Crystal; Space group; Method; Heat of formation [eV per atom]; observed
CsCaSb; P4/nmm, no. 129; r2SCAN+rVV10; -1.03; -
RbMnF6; P-1, no. 2; r2SCAN; -2.52; -
Lu5Re2O12; C2/m, no. 12; PBEsol; -2.95; -
Dion–Jacobson layered perovskite CsBa2Ta3O10; -; HSE06; -2.99; -
Ba4Cu2S3; P-3m1, no. 164; r2SCAN; -1.58; -
AlSeBr; Pnma, no. 62; HSE06+D3; -1.09; -
RbMnMoF6; F-43m, no. 216; PBE; -2.41; -
Li4CaZnFe4O10; P1; r2SCAN; -1.99; -
Ta4Os2Ge3; Amm2; r2SCAN; -0.24; -
CsCd4Bi3; P4/mmm, no. 123; r2SCAN; -0.20; -
K2Pt2In; P4/mbm; r2SCAN; -0.25; -
Ra2LaTaO6; C2/m, no. 12; r2SCANh; -3.33; -
CePt2B2; Fddd; r2SCAN; -0.68; -
NaAsSe2; Cc, no. 9; rev-vdW-DF2; -0.54; -
Ba2GaGeN; P21/m, no. 11; r2SCAN; -0.76; -
ZrRh; Pnma, no. 62; r2SCAN; -0.87; -
TiFe6Ge6; P6/mmm, no. 191; r2SCAN; -0.15; -
C15 GdFe2; -; PBE; -0.07; formation enthalpy = -35 kJ/mol (at 298 K, by solution calorimetry)
Li2NiMnO4; P1; PBE; -1.62; -
LiBe6H13; P21/c, no. 14; r2SCAN; -0.13; -
SrPt2Ge2; P4/nmm, no. 129; r2SCAN; -0.85; -
Zn2Ru5Se10S2; Pca21, no. 29; r2SCAN; -0.58; -
RbTiH4; P4/mmm, no. 123; r2SCAN; -0.14; -
ZrNb4Be2Si; I4/mcm; r2SCAN; -0.28; -